## chromium vanadate (Cmm2, No. 35)
the learned potential PET-OMATPES, at its own relaxed structure and not DFT's results
volume in a learned potential, at its own relaxed structure: 9.84 Å³ per atom
formation energy in a learned potential, at its own relaxed structures: -2.458 eV per atom
energy above rivals in a learned potential, at its own relaxed structures: 12 meV per atom
experimental value: CrVO4 (Cmcm): volume = 11.38 Å³/atom (diffraction)

## Zn2Ti3O8 (P21), (101) surface
r²SCAN results
ionization potential: 7.5 eV

## Cu3MnGa2Rh2O9 (P-6m2)
r2SCAN+U results
bulk modulus: 181 GPa

## lanthanum nickel antimonide LaNiSb (P63/mmc, No. 194)
r²SCAN results
magnetic moment: 0.0 μB/atom

## ZrRu2O7 (P21/c)
r2SCAN+rVV10 results
density: 6.17 g/cm³
energy above competing phases: 43 meV/atom
cohesive energy: 5.78 eV/atom

## protactinium cobalt carbide Pa2CoC2 (I4/mmm, No. 139)
r²SCAN results
formation energy: -0.5 eV/atom

## Y-Fe-Os compound YFeOs (Pnma, No. 62)
r²SCAN results
calculated band gap: 0.0 eV

## BaSr2Mn2Si4O14 (C2)
r2SCAN+U results
shear modulus: 46 GPa
Young's modulus: 121 GPa

## Ba2LaTi3H3O6 (P-3m1)
r²SCAN results
calculated band gap: 0.0 eV

## molybdenum technetium oxide Mo4TcO14 (R-3m, No. 166)
r2SCAN+U results
calculated band gap: 0.0 eV

## boron trifluoride (P21/c, No. 14)
r²SCAN results
volume: 14 Å³/atom
experimental value: BF3 (P-1): volume = 14.54 Å³/atom (diffraction)

## TbMnAsTe (Pmmn)
r2SCAN+rVV10 results
remark: 4f moments left out
largest atomic moment: 3.95 μB
magnetisation: 0.00 T
lead of parallel spins over the best other order: -413 meV per magnetic atom

## nickel manganese ruthenium oxide NiMnRuO4 (Imma, No. 74)
r2SCAN+U results
magnetic moment: 0.7 μB/atom

## zinc palladium scandium fluoride ZnPdScF7 (P-1, No. 2)
r²SCAN results
volume: 12 Å³/atom

## GeSi2N4 (P-3m1, No. 164)
r2SCAN+rVV10 results
volume: 10 Å³/atom

## calcium magnesium selenide Ca3MgSe4 (Pm-3m, No. 221)
r2SCAN+rVV10 results
bulk modulus: 56 GPa